formula	space group	functional	remark	result	measured
P63/mmc TaS2(0001) on P4/mmm MnPt(001)	-	r²SCAN+rVV10	-	work of separation 2.39 J/m²; shortest distance across 2.31 Å; contact potential 1.64 eV	-
tetragonal Cd28O5S23	#115	HSE06	-	theoretical band gap 1.22 eV	-
Ti3C2Cl2 contact to BiOCl monolayer	-	r²SCAN+rVV10	-	unrelaxed work of separation 0.231 J/m²; spacing 3.16 Å; work function of the contact 4.51 eV; change of vacuum level on adding the sheet 0.0834 eV	-
film of face-centered cubic Pt(110) on tetragonal Pb2ZrTiO6(110) [perovskite (100)]	-	r²SCAN+rVV10 with HSE06 band edges	this method failed a lab check: a barrier's change between two metals on one substrate	hole barrier 1.95 eV	-
BiI3/WSi2N4 bilayer	-	r²SCAN+rVV10 with HSE06 band edges	-	electron barrier from the lower sheet into the upper -1.70 eV	-
trirutile MgSb2O6(100)/tetragonal PdS(001)	-	r²SCAN+rVV10	-	work of separation 0.636 J/m²; shortest distance across 2.12 Å; interface dipole 0.800 eV	-
cubic ZnGa2O4(111)/4H SiC(10-10) heterostructure	-	r²SCAN+rVV10 with HSE06 band edges	-	valence offset (film less substrate) -3.74 eV; conduction offset (film less substrate) -2.46 eV	-
film of hexagonal Ti(0001) on orthorhombic Ca2SiO4(010)	-	r²SCAN+rVV10 with HSE06 band edges	this method failed a lab check: a barrier's change between two metals on one substrate	electron barrier 1.05 eV; hole barrier 4.88 eV	-
Hf2V3Si	P63/mmc	PBEsol	-	bulk modulus 157 GPa	-
cubic CdF2(110)/cubic Cu3NbSe4(110) heterostructure	-	r²SCAN+rVV10 with HSE06 band edges	-	valence offset (film less substrate) -4.05 eV; conduction offset (film less substrate) -0.971 eV	-
cubic Xe(100)/orthorhombic Sr2Sn(001) heterostructure	-	r²SCAN+rVV10 with HSE06 band edges	-	valence offset (film less substrate) -5.82 eV; conduction offset (film less substrate) 0.624 eV	-
film of cubic TaN(100) on orthorhombic Si2N2O(010)	-	r²SCAN+rVV10 with HSE06 band edges	this method failed a lab check: a barrier's change between two metals on one substrate	electron barrier 4.32 eV; hole barrier 2.33 eV	-
film of rutile-type RuO2(101) on hexagonal WSe2(0001)	-	r²SCAN+rVV10 with HSE06 band edges	this method failed a lab check: a barrier's change between two metals on one substrate	electron barrier 1.18 eV; hole barrier 0.238 eV	-
InP/Al0.5In0.5As interface, coherently strained to (001)-oriented InP	-	HSE06 + SOC	-	electron barrier from the first layer into the second 0.221 eV; hole barrier from the first layer into the second -0.176 eV; theoretical first layer's gap 1.38 eV; theoretical second layer's gap 1.43 eV	-
SnS2/TeO2 bilayer	-	r²SCAN+rVV10	-	binding energy 13.6 meV/Å²; spacing 3.08 Å; interface dipole 0.0371 eV	-
body-centered cubic K(100)/cubic LiCl(100)	-	r²SCAN+rVV10	-	shortest distance across 3.38 Å; interface dipole 0.499 eV	-
Fm-3m KCl(100) on P21/c LaVO4(001)	-	r²SCAN+rVV10	-	work of separation 0.375 J/m²; shortest distance across 2.74 Å; interface dipole -1.01 eV	-
cubic AlAs(110)/tetragonal AlInAs2(112) [zincblende (110)] heterostructure	-	r²SCAN+rVV10 with HSE06 band edges	-	valence offset (film less substrate) -0.507 eV; conduction offset (film less substrate) 0.0745 eV	-
Pt2Ge/AlGaSb2(001) metal-semiconductor junction	-	r²SCAN with HSE06 band edges	this method failed a lab check: a barrier's change between two contacts on one III–V crystal; this method failed a lab check: a barrier's change between two nitrides or other such compounds on Si or Ge	electron barrier 0.535 eV; hole barrier 0.313 eV	-
Ti(0001) contact to ZrS3 monolayer	-	r²SCAN+rVV10 with HSE06 band edges	the sheet didn't stay whole; this method failed a lab check: a barrier's change between two contacts, against spectra	electron barrier -0.0675 eV; hole barrier 2.09 eV	-
Pm-3m PrCd(100) on Pm-3m BaZrO3(100)	-	r²SCAN+rVV10	this method failed a lab check: work of separation	work of separation 1.85 J/m²	-
orthorhombic Zr4Ta5Os2Al	#38	r2SCAN	-	formation energy -0.36 eV/atom	-
Pmn21 AgCd2GaS4(100) on P42/mnm MgSb2O6(001)	-	r²SCAN+rVV10	-	work of separation 1.50 J/m²; shortest distance across 2.16 Å; interface dipole -0.672 eV	-
CaTi3N4	R-3m	r2SCAN	-	volume 10.4 Å³/atom	-
monoclinic BiO2(11-1)/rhombohedral AgInO2(01-12) heterostructure	-	r²SCAN+rVV10 with HSE06 band edges	-	valence offset (film less substrate) -0.562 eV; conduction offset (film less substrate) 0.129 eV	-
cubic ZrN(100)/tetragonal Ni3P(110)	-	r²SCAN+rVV10	-	work of separation 2.66 J/m²; shortest distance across 2.01 Å; contact potential -2.79 eV	-
TiAl(101) on Al2O3(0001) (corundum structure)	-	r²SCAN+rVV10 with HSE06 band edges	-	electron barrier 4.37 eV	-
Ge0.59375Si0.40625/Ge0.0625Si0.9375 interface, coherently strained to (001)-oriented Si	-	HSE06 + SOC	-	electron barrier from the first layer into the second -0.194 eV; hole barrier from the first layer into the second 0.554 eV; theoretical first layer's gap 0.713 eV; theoretical second layer's gap 1.07 eV	-
tetragonal Ta4N5(001)/cubic CaO(100)	-	r²SCAN+rVV10	this method failed a lab check: work of separation	work of separation 1.41 J/m²	-
face-centered cubic Au(111)/cubic BAs(111)A, lattice match 3	-	r²SCAN+rVV10	-	shortest distance across 2.15 Å; interface dipole 0.0881 eV	-
rhombohedral CrB2	#166	r2SCAN	-	bulk modulus 281 GPa	CrB2 (P6/mmm): bulk modulus 228 GPa
cubic ZnSe(110)/cubic Li2S(110), lattice match 2	-	r²SCAN+rVV10	-	work of separation 0.372 J/m²; shortest distance across 2.38 Å; interface dipole 0.963 eV	-